Simulation summary

Ca$_2$CoO$_3$ [Immm] was studied in r2SCAN+rVV10, where its volume equals 12.1 Å³/atom. In the lab, Ca2CoO3 (Cm) shows a volume of 19.71 Å³/atom (diffraction).

Li3CaGa2 [C2/m] was studied in DFT-PBEsol, where its volume equals 18.9 Å³/atom.